DFT results

compound  space group  system  method  result  measured
Ti3La2O9  P4/mmm  -  r2SCAN  formation energy -3.6 eV per atom  -
Cr3Y2O12  I-4  spin polarization neglected  r²SCAN+U  volume 25 Å³ per atom  -
Al2PdMg  Fm-3m  -  r2SCAN  volume 16 Å³ per atom  -
Co4P  P213  -  r2SCAN  magnetic moment 1.2 μB per atom  -
Lu2TaO4(AsO4)  P2/c  -  r2SCAN  volume 12 Å³ per atom  -
BaZn2P2  Pnma  -  r2SCAN  strongest infrared line 237 cm⁻¹; strength of the strongest infrared line 741 km/mol per formula unit; strength per volume of all the infrared lines 23.36 km/mol per Å³; share of the strongest infrared line in the strength of all 30 %; highest vibration at Γ, without the longitudinal shift 324 cm⁻¹  -
W2Cs3I9  R3m  -  r²SCAN+rVV10  density 5.64 g/cm³; cohesive energy 3.13 eV/atom  -
BiI3  P-31m  -  r²SCAN+rVV10  volume 43 Å³ per atom  BiI3 (R-3): volume = 42.23 Å³/atom (diffraction)
CrLiS2  Fd-3m  -  r2SCAN  magnetic moment 0.8 μB per atom  -
Be3SrO4  P-62c  -  HSE06  formation energy -2.9 eV per atom  -
B-type Tm2O3  -  -  HSE06  volume 13 Å³ per atom  Tm2O3 (Ia-3): volume = 14.43 Å³/atom (diffraction)
Mg2K3F7  I4/mmm  -  r²SCAN0  calculated band gap 10.4 eV  -
Ba3Si4B4O17  P1  -  r2SCAN  magnetic moment 0.0 μB per atom  -
Tl5Te3  I4/mcm  -  r2SCAN  shear modulus 12 GPa; Young's modulus 31 GPa  -
NaCaCr2O6  Pc  -  r²SCAN+U  density 3.88 g/cm³; energy above competing phases 156 meV/atom  -
W3Zr4  P6/mmm  -  PBE  volume 20 Å³ per atom  -